r²SCAN gives Ca2Pt2InGa3 (space group Cm) a width of hyperbolic range of 0.00 eV and a mean interband ε2 from 800 to 2500 nm of 27.

r2SCAN+rVV10 predicts that Mn2TaSe6 (space group C2/m) has a nearest neighbours (Mn–Se) of 2.48 Å and a nearest neighbours (Ta–Se) of 2.55 Å.

r2SCAN shifted to the HSE06 gap gives lithium iodate (LiIO3) (space group Pna21) a refractive index at long wavelengths of 1.86, an electronic permittivity of 3.45, a refractive index at 589 nm of 1.90, a birefringence at long wavelengths of 0.195, a birefringence at 589 nm of 0.211 and a Abbe number of 31. In experiments on LiIO3 (P63), the electronic permittivity is 3.61 (in the basal plane, measured optical dielectric tensor). In experiments on LiIO3 (hexagonal, P63), the refractive index is 1.883 (at 633 nm). In experiments on LiIO3 (α, P63), the size of the birefringence is 0.15 (single crystal, approximate, no - ne).

r²SCAN gives CaGa2PdRh (space group I-4m2) (remark: metallic, and in good metals electrons carry most of the heat) a bulk over shear modulus of 2.34, a longitudinal sound speed of 4.63 km/s, a transverse sound speed of 2.42 km/s, a mean sound speed of 2.70 km/s, a Debye temperature of 305 K and a minimum lattice thermal conductivity of 0.76 W/(m K).

r2SCAN+rVV10 gives AuK5Sb2 (space group R-3m) a field gradient Vzz (Sb) of 12.1 ×10²¹ V/m², a field gradient's asymmetry (Sb) of 0.00, a quadrupole coupling size (Sb) of 158 MHz and a highest NQR line (Sb) of 47.5 MHz.

r²SCAN predicts that AlCoDy3S7 (space group P63) (remark: 4f levels left out; 4f moments left out) has a gap slope with pressure of -49.9 meV/GPa, a theoretical gap slope with log volume of 3.40 eV, a theoretical least direct gap slope with log volume of 3.35 eV, a log moment slope with log volume of -0.01 and a hydrostatic bulk modulus of 68.2 GPa.

r2SCAN+U predicts that CdCrF5 (space group C2/c) has a volume of 13.8 Å³/atom.

r2SCAN+U gives CsO8P2Pu (space group P-3) an electrons per atom (filled shells, Cs 5p) of 6.0, a band centre from the valence band top (filled shells, Cs 5p) of -5.37 eV, an electrons per atom (filled shells, Pu 6d) of 1.5, a band centre from the valence band top (filled shells, Pu 6d) of -4.28 eV, an electrons per atom (filled shells, Pu 5f) of 4.6 and a band centre from the valence band top (filled shells, Pu 5f) of -2.18 eV.